Q: What does PET-MAD-S 1.6+D3(BJ) (machine-learned potential) give for C3Si3N8 in R-3m?
A: The lowest optical phonon at the zone centre (negative if imaginary) is -532.6 cm⁻¹.

Q: What does HSE06 give for InAlPAs in P3m1?
A: The theoretical smallest direct gap is 1.536 eV.

Q: What does PBE+D3(BJ) give for SnSeTe in No. 186 (at 0.5 GPa)?
A: The lattice constant a is 3.959 Å, the lattice constant c is 11.91 Å, the density is 6.686 g/cm³, the mean distance to the nearest neighbour is 2.915 Å, the shortest distance from Se to its first shell of neighbours is 2.870 Å and the longest distance from Se to its first shell of neighbours is 3.219 Å.

Task: estimate the PBE result for Cu3Sn in No. 194 (at 3 GPa).
Answer: enthalpy relative to the Pmmn structure -1.910 meV/atom

Task: estimate the PBE0@PBE result for a nanosheet of WSSe (+0.8% biaxial strain in its plane) (remark: doubtful).
Answer: ionization energy 6.37 eV

Q: What does PBE give for a sheet of Bi4SeTe5 (+1.2% uniaxial strain in its plane, at right angles to a shortest lattice vector)?
A: The ionization energy is 5.35 eV.

Task: estimate the PBE result for MgTaReZn in F-43m.
Answer: volume 16.3 Å³ per atom

Task: estimate the SevenNet-0 (machine-learned potential) result for MnZnSb2O7 in No. 5 (+1.6% uniaxial strain along [010]).
Answer: volume 15.1 Å³ per atom

Task: estimate the SevenNet-l3i5 (machine-learned potential) result for ordered GeHf0.5Zr0.5O3 in No. 123 (at 10 GPa).
Answer: volume 13.2 Å³ per atom

Task: estimate the PBE result for layered hexagonal AlN in No. 194.
Answer: lattice constant a 3.315 Å, lattice constant c 4.174 Å, density 3.426 g/cm³ and mean distance to the nearest neighbour 1.914 Å
Experimentally, AlN (point group 6mm, P63mc) has a density of 3.26 g/cm³.

Q: What does MACE-MPA-0 (machine-learned potential) give for MnPtP in No. 189?
A: The volume is 14.5 Å³ per atom.

Task: estimate the PBE result for Nb3MoRu5Co3 in No. 25 (+2% uniaxial strain along [001], other dimensions held).
Answer: density of states within about 0.4 eV of the Fermi level 1.102 states/eV per atom, energy relative to the unstrained cell 5.078 meV/atom and uniaxial stress, positive in tension 6.424 GPa

Q: What does LDA give for ordered Sc0.75In0.25N in No. 65 (-1% uniaxial strain along [001])?
A: The hole mass (harmonic mean over directions) is 0.364 m_e.

Q: What does PBEsol give for Pt2CuAl in No. 123 (+3.6% uniaxial strain along [001]) (remark: doubtful)?
A: The mean Fermi velocity is 5.400 10⁵ m/s.

Q: What does PBEsol give for TiAl in P-6m2 (-2% biaxial strain in the (0001) plane)?
A: The strain normal to the (0001) plane is 1.072 %.

Q: What does MACE-MPA-0 (machine-learned potential) give for PbCaRu2O6 in No. 121?
A: The volume is 12.3 Å³ per atom.

Task: estimate the PBE result for Rb6FeSb3 in No. 11.
Answer: volume 41.3 Å³ per atom

Task: estimate the PET-MAD-S 1.6 (machine-learned potential) result for In2S3 in No. 167 (remark: without LO-TO splitting).
Answer: highest zone-center phonon 345 cm⁻¹
In the lab, In2S3 (tetragonal defect spinel, I41/amd) shows a highest zone-centre phonon of 367 cm⁻¹ (Raman scattering).

Task: estimate the HSE06@PBE result for ordered Mg0.25Cd0.5Zn0.25O in No. 6 (+5.4% shear strain between [100] and [010]).
Answer: theoretical band gap 2.02 eV

Q: What does PBEsol give for GaAl3O6 in R3 (on the lattice of ScAl3O6)?
A: The electron effective mass is 0.35 electron masses.

Q: What does PET-OMAD-S (machine-learned potential) give for CaMgW2S8 in No. 82?
A: The volume is 22.1 Å³ per atom.

Q: What does HSE06@PBE give for Sn3Si2GeO12 in No. 3?
A: The theoretical smallest direct gap is 3.673 eV.

Q: What does PBEsol give for MnCoAs in Pmm2?
A: The magnetic moment is 0.99 μB per atom.

Task: estimate the PBE result for VFe2Sn in No. 139 (+1.5% biaxial strain in the (100) plane, other dimensions held).
Answer: mean distance to the nearest neighbour 2.618 Å, shortest distance from V to its first shell of neighbours 2.616 Å and longest distance from V to its first shell of neighbours 3.076 Å

Task: estimate the SevenNet-l3i5 (machine-learned potential) result for HfZr2TaMo2 in No. 44 (+3% biaxial strain in the (001) plane).
Answer: volume 20.0 Å³ per atom

Task: estimate the PBE result for ordered CdS0.5Se0.5 in No. 156 (+1% uniaxial strain along [0001]).
Answer: theoretical smallest direct gap 0.634 eV

Task: estimate the PBE result for Ge2BiSbTeSe4 in No. 8.
Answer: lattice constant a 13.27 Å, lattice constant b 5.853 Å, lattice constant c 9.397 Å, density 5.759 g/cm³, mean distance to the nearest neighbour 2.661 Å and β of the conventional cell 133.4 °

Task: estimate the PBEsol result for ordered Sc0.5In0.5N in No. 12 (-0.75% biaxial strain in the (001) plane).
Answer: volume 11.8 Å³ per atom

Task: estimate the r²SCAN result for Au2CdSnS4 in No. 121.
Answer: volume 24.1 Å³ per atom

Q: What does GLLB-SC give for SnCl4 in No. 215?
A: The theoretical band gap is 5.39 eV.

Q: What does MACE-MPA-0 (machine-learned potential) give for cubic ReO3 (-1% uniaxial strain along [001])?
A: The lowest optical phonon at the zone centre (negative if imaginary) is 219.5 cm⁻¹.

Q: What does SevenNet-l3i5 (machine-learned potential) give for ordered Mg0.5Zn0.5SnO3 in No. 146?
A: The volume is 11.8 Å³ per atom.